r²SCAN predicts that CdBeSeTe (space group Pmm2) has a mean atomic volume of 25.5 Å3/atom.

Experiment gives unstrained FeNi3 (Pm-3m) a volume of 11.14 Å³/atom (diffraction). r²SCAN gives awaruite (FeNi3) (-2% [110] uniaxial strain) a mean atomic volume of 10.7 Å3/atom.